First-principles data

1. PbGe2S3 (P-3m1): DFT-PBE (remark: without LO-TO splitting) top zone-centre optical mode 243 1/cm
2. Pb3Na (Pm-3m): PET-OMat-S (machine-learned potential) (remark: without LO-TO splitting) top zone-centre optical mode 132 1/cm
3. BeTe (F-43m): GFN1-xTB (tight binding) (remark: without LO-TO splitting) top zone-centre optical mode 629 1/cm; vs experiment: BeTe (F-43m): highest zone-centre phonon 461 cm⁻¹ (film, Raman scattering)
4. V2PtP2Br2 (C2/m): SevenNet-l3i5 (machine-learned potential) (remark: without LO-TO splitting) top zone-centre optical mode 468 1/cm
5. GaBNAs (P-6m2), on the lattice of AlBNAs: r²SCAN+D3(BJ) (remark: without LO-TO splitting) top zone-centre optical mode 973 1/cm
6. rock-salt PbTe, +2.4% uniaxial strain along [001], other dimensions held: DFT (LDA) (remark: without LO-TO splitting) top zone-centre optical mode 46 1/cm; vs experiment: unstrained PbTe (Fm-3m): highest zone-centre phonon 31.7 cm⁻¹ (a transverse optical mode, at 300 K)
7. B2 OsTi: DFT-PBEsol (remark: without LO-TO splitting) top zone-centre optical mode 234 1/cm
8. ordered In0.5Sc0.5N (P3m1): DFT-r2SCAN (remark: without LO-TO splitting) top zone-centre optical mode 631 1/cm
9. Pt6Ge2Si (P-62m): DFT (LDA) (remark: without LO-TO splitting) top zone-centre optical mode 335 1/cm
10. InAsNi2O6 (R3): DFT-PBEsol (remark: without LO-TO splitting) top zone-centre optical mode 633 1/cm
11. Cd2Hg2Se3Te (Pm): DFT-PBEsol (remark: without LO-TO splitting) top zone-centre optical mode 179 1/cm
12. Ga2NP (P-4m2): MACE-MPA-0 (machine-learned potential) (remark: without LO-TO splitting) top zone-centre optical mode 356 1/cm